Simulation summary

compound	space group	system	method	remark	ω_max(Γ) [cm-1]	observed
Zr5Co	P4/mmm	shear strain of +4.5% between the [100] and [001] directions	r2SCAN meta-GGA	without LO-TO splitting	206	-
Fr2NbOF5	I4mm	uniaxial ε_[100] = -4.5%, ε⊥ = 0	DFT (PBEsol)	without LO-TO splitting	870	-
CaAg3Ga2	Cmmm	+2% equibiaxial strain in (001)	HSE06 hybrid DFT	without LO-TO splitting	196	-
AgCo2Al3	P4/mmm	-	r2SCAN meta-GGA	without LO-TO splitting	384	-
MgCd2S2Se	Imm2	under an applied pressure of 3 GPa	HSE06 hybrid DFT	without LO-TO splitting	361	-
MoPt2Cu	P4/mmm	-	EAM (force field)	without LO-TO splitting	209	-
ScTiN2	R-3m	-	PET-MAD-S 1.6 (machine-learned potential)	without LO-TO splitting	621	-
Sr2STe	P4/mmm	-	DFT (PBEsol)	without LO-TO splitting	171	-
rhombohedral PZO	R3m	-	DFT (PBEsol)	without LO-TO splitting	558	-
wurtzite zinc sulphide	P6_3mc	-	HSE06 hybrid DFT	without LO-TO splitting	334	ZnS (F-43m): highest zone-centre phonon 276.9 cm⁻¹ (inelastic neutron scattering at room temperature)
Sn5GeSi4C2	Cm	-2% biaxial strain in the (001) plane	DFT (PBEsol)	without LO-TO splitting	803	-
MgAg2SnSe4	I-4	-	r2SCAN meta-GGA	without LO-TO splitting	277	-
InAl2P2As	I-4m2	-	MACE-MPA-0 (machine-learned potential)	without LO-TO splitting	407	-
Na2VI3F	Immm	-	HSE06 hybrid DFT	without LO-TO splitting	405	-
Rb3MoO3F3	R3	-	HISS	without LO-TO splitting	973	-
chalcopyrite ZGP	-	ε_biax = +1% in the (110) plane, all other strains zero	HSE06 hybrid DFT	without LO-TO splitting	392	unstrained ZnGeP2 (I-42d): highest zone-centre phonon 399 cm⁻¹ (optical phonon spectroscopy)
Ba2SrPbTe4	P2/m	-	r2SCAN meta-GGA	without LO-TO splitting	128	-
Na2Pt	Fm-3m	-	DFT (PBEsol)	without LO-TO splitting	186	-
Zr2WS6	C2/m	-	rVV10	doubtful: the cells may be in different spin or electronic states, so their differences needn't come from the stated change; without LO-TO splitting	340	-
Pb3ZnSn2Te6	Amm2	at the lattice parameters of Pb3CdSn2Te6	PET-OMAD-S (machine-learned potential)	without LO-TO splitting	131	-
ordered Sn0.375Si0.125Ge0.5	Cm	uniaxially strained by -3% along [001]	DFT (PBEsol)	without LO-TO splitting	332	-
NiAuIn	Imma	uniaxially strained by +3% along [010]	MACE-MPA-0 (machine-learned potential)	without LO-TO splitting	209	-
Zr2TiSiO8	C222	-	DFT (PBEsol)	without LO-TO splitting	855	-
In4P2NSb	P3m1	-	r2SCAN meta-GGA	without LO-TO splitting	518	-
Cu3In2	P-3m1	-	MACE-MPA-0 (machine-learned potential)	without LO-TO splitting	178	-
Ti2NiAl3	R-3m	-	r2SCAN meta-GGA	without LO-TO splitting	546	-
InGa3AlN5	R3m	-1.6% equibiaxial strain in (0001)	HSE06 hybrid DFT	without LO-TO splitting	810	-
Sc2GaN3	C2/c	-	DFT (PBEsol)	without LO-TO splitting	647	-
K4Sr4AsPBi2	I4mm	-	MACE-MPA-0+D3(BJ) (machine-learned potential)	without LO-TO splitting	189	-
Hf2N2Te	P63/mmc	-	PET-OMAD-S (machine-learned potential)	without LO-TO splitting	566	-
Cr2CP2	R-3m	-	HSE06+D3(BJ)	without LO-TO splitting	729	-
VMoPt4	Pmmm	-	DFT (PBEsol)	without LO-TO splitting	232	-